crystal & symmetry & system & method & remark & atomic volume [Å^3/atom] & expt. \\
\hline
ordered HgS0.25Se0.25Te0.5 & I-4 & +2.4% biaxial strain in the (100) plane & N12 & - & 31.7 & - \\
RuAu3Al4 & P4/mmm & - & MACE-MPA-0 (machine-learned potential) & - & 15.4 & - \\
Li2SiSO6 & R3 & - & hybrid DFT (HSE06) & - & 8.3 & - \\
BaIrSiO$_6$ & P312 & - & DFT-PBEsol & doubtful & 13.8 & - \\
C2Si3 & Imma & - & PET-MAD-S 1.6 (machine-learned potential) & - & 12.0 & - \\
PbBr2 & R-3m & - & r2SCAN+rVV10 & - & 35.3 & PbBr2 (Pnma): volume = 30.32 Å³/atom (diffraction) \\
C$_4$Cl$_6$ & C2/m & at 3 GPa & vdW-DF3-opt1 & - & 18.1 & - \\
Cd$_4$SSe$_2$Te & Amm2 & at 2 GPa & DFT-PBEsol & - & 27.8 & - \\
La3SnN2 & I4/mmm & at 2 GPa & DFT-PBEsol & - & 23.2 & - \\
ScTaS$_4$ & P2/m & - & r2SCAN+D3(BJ)+SOC & - & 21.1 & - \\
manganese tetraboride & Pnnm & +1.5% uniaxial strain along [001] & MACE-MPA-0 (machine-learned potential) & - & 7.3 & unstrained MnB4 (C2/m): volume = 7.33 Å³/atom (diffraction) \\
Co$_2$NiIr$_2$Al$_5$ & P$\bar{1}$ & C2/m order & MACE-MPA-0 (machine-learned potential) & - & 12.7 & - \\